Computed values

Formula & Symmetry & Case & Functional & Remark & Result & expt. \\
\hline
ferroelectric LiTaO3 & R3c & Ga substituting for Ta, 12.5% Ga & DFT-HSE06 & - & calculated largest spacing between adjacent energy levels near the Fermi level 2.949 eV; calculated electronic gap between occupied and empty levels 1.540 eV; M$_{tot}$ per cell 2 μB; largest single-site spin moment (m$_{max}$) 0.592 μB & undoped LiTaO3 (R3c): band gap 4.53 eV (powder, diffuse reflectance) \\
monoclinic Al$_2$FeLiO$_6$ & No. 12 & - & DFT-PBEsol & not the ground state & net magnetization 0.30 Bohr magnetons per atom & - \\
monoclinic ZrBaAs$_2$O$_8$ & No. 12 & yttrium-on-barium substitution, 1-in-4 replacement & HISS & doubtful & M$_{tot}$ per cell 0.000 μB; largest single-site spin moment (m$_{max}$) 0.093 μB & - \\
orthorhombic Al$_4$CuAg$_2$ & No. 44 & - & r2SCAN+D3(BJ)-ATM & - & calculated bandgap energy 0.00 eV & - \\
monoclinic WNb$_2$TiC$_2$ & No. 6 & neutral vacancy on the carbon sublattice (next to 2 Nb, 1 Ti and 3 W), 24-site supercell & HSEsol & - & mean density of states in a window of roughly ±0.4 eV centred on E$_F$ 0.423 states/eV per atom & - \\
BaPdGe2 & R-3m & (10-10) surface, 12.4 Å film & HSE12s & - & calculated bandgap energy 0.00 eV & - \\
monoclinic GaAg$_8$Ca$_3$ & No. 8 & neutral gallium on the calcium site (next to 12 Ag and 4 Ca), 36-site supercell & DFT-r2SCAN & - & average outward breathing displacement of the defect's nearest neighbours -0.050 Å; largest displacement of a host atom 0.278 Å & - \\
monoclinic V$_3$Zn$_2$O$_8$ & No. 12 & niobium-on-vanadium substitution (site 1 of 2), 1-in-6 replacement & DFT-r2SCAN & - & M$_{tot}$ per cell 2 μB; largest single-site spin moment (m$_{max}$) 1.458 μB & - \\
1T-titanium disulfide & - & nanosheet, thickness of 3 layers & DFT (LDA) & doubtful & work function 6.05 eV & - \\
Pb7S4Se3 & P1 & - & DFT-HSE06 & - & calculated largest spacing between adjacent energy levels near the Fermi level 0.674 eV; calculated electronic gap between occupied and empty levels 0.674 eV & - \\
ScAl2Si & I-4m2 & (100) surface, 9.7 Å film & DFT-HSE06 & - & calculated bandgap energy 0.00 eV & - \\
monoclinic GaNi$_8$Pt$_2$ & No. 12 & - & DFT-PBEsol & - & mean density of states in a window of roughly ±0.4 eV centred on E$_F$ 1.415 states/eV per atom; spin polarization around the Fermi energy -31.99 %; largest single-site spin moment (m$_{max}$) 0.466 μB & - \\
orthorhombic MgBaSi & No. 62 & neutral vacancy on the silicon sublattice, 24-atom supercell, referenced to the pure elements & DFT-HSE06 & doubtful: it includes the strain energy of another functional's geometry & ΔE$_f$ 2.12 eV & - \\
tetragonal Pd$_6$ScMg & No. 123 & - & DFT-r2SCAN & - & mean density of states in a window of roughly ±0.4 eV centred on E$_F$ 0.774 states/eV per atom & - \\
monoclinic AlBiTe$_3$ & No. 11 & (110) facet, 11.1 Å thick film & HLE17 & - & CBM depth below vacuum 5.14 eV & - \\
Ga2PAs & P21/m & - & DFT-r2SCAN & - & calculated largest spacing between adjacent energy levels near the Fermi level 0.696 eV; calculated electronic gap between occupied and empty levels 0.696 eV & GaP0.5As0.5 (alloy, F-43m): band gap 2.05 eV \\
monoclinic CdZn$_3$Mg$_2$Se$_4$Te$_2$ & No. 8 & - & DFT-r2SCAN & - & hole conductivity effective mass (directional harmonic mean) 0.386 m_0; ΔH$_{mix}$ relative to MgZn$_2$Se$_2$Te (Cmc21) and MgCd$_2$Se$_2$Te (Cmc21) 11.95 meV per atom & - \\
trigonal dihafnium sulfide & No. 164 & - & DFT-PBEsol & - & atomic volume 18.8 Å^3/atom & - \\
trigonal Bi$_2$SrO$_6$ & No. 162 & phosphorus-on-oxygen substitution, 1-in-18 replacement & DFT-HSE06 & - & calculated electronic gap between occupied and empty levels 0.000 eV & - \\
monoclinic In$_6$P$_2$As$_3$Sb & No. 10 & (110) facet, 10.3 Å thick film & DFT-PBEsol & - & mean density of states in a window of roughly ±0.2 eV centred on E$_F$ 0.267 states/eV per atom & - \\
CuAu-ordered copper aluminum diselenide & - & zinc-on-copper substitution, 1-in-8 replacement & HSE06+D3(BJ) & doubtful & M$_{tot}$ per cell 0.250 μB; largest single-site spin moment (m$_{max}$) 0.015 μB & - \\
rhombohedral silicon carbide & No. 160 & nanosheet, thickness of 2 layers & DFT (LDA) & doubtful & electron band mass 0.73 m_0 & - \\
hexagonal WV$_2$B$_6$ & No. 191 & titanium-on-vanadium substitution, 1-in-6 replacement & r2SCAN-L & - & mean density of states in a window of roughly ±0.4 eV centred on E$_F$ 0.433 states/eV per atom & - \\
Sr2AlO4 & I4/mmm & (100) surface, 9.4 Å film & BLYP & - & mean density of states in a window of roughly ±0.2 eV centred on E$_F$ 0.932 states/eV per atom & - \\
orthorhombic Ru$_3$VNb$_4$ & No. 65 & - & PET-OMat-S (machine-learned potential) & - & compression modulus 219 GPa & - \\
trigonal vanadium(II) bromide & No. 164 & - & HSE06+D3(BJ) & not the ground state & calculated largest spacing between adjacent energy levels near the Fermi level 3.801 eV; calculated electronic gap between occupied and empty levels 3.801 eV; largest single-site spin moment (m$_{max}$) 2.733 μB & - \\
hexagonal VTi$_2$S$_3$ & No. 182 & - & DFT-HSE06 & - & calculated bandgap energy 0.00 eV & - \\
rhombohedral Ti$_3$MgN & No. 166 & hafnium-on-titanium substitution, 1-in-21 replacement & PET-OMAD-S (machine-learned potential) & - & substitution energy E$_{sub}$ 0.23 eV & - \\
Mg2Pd3As2 & C2/m & neutral Pd-on-Mg antisite, 28-atom cell & DFT-HSE06 & - & mean density of states in a window of roughly ±0.4 eV centred on E$_F$ 0.299 states/eV per atom & - \\
tetragonal Ru$_2$Ge$_3$ & No. 116 & magnesium-on-ruthenium substitution (site 1 of 3), 1-in-16 replacement & DFT-r2SCAN & - & lattice constant a 5.776 Å; lattice parameter c 9.271 Å; mean dopant-site bond length (CN = 6) 2.603 Å; relative change in volume per atom 1.338 % & - \\
rhombohedral Ga$_8$NP$_7$ & No. 146 & neutral vacancy on the gallium sublattice (site 4 of 4), 32-atom supercell, referenced to the pure elements & DFT-PBEsol & - & ΔE$_f$ 3.52 eV & - \\
ScHf2Zr4 & R-3m & - & DFT-r2SCAN & - & mean density of states in a window of roughly ±0.2 eV centred on E$_F$ 0.923 states/eV per atom & - \\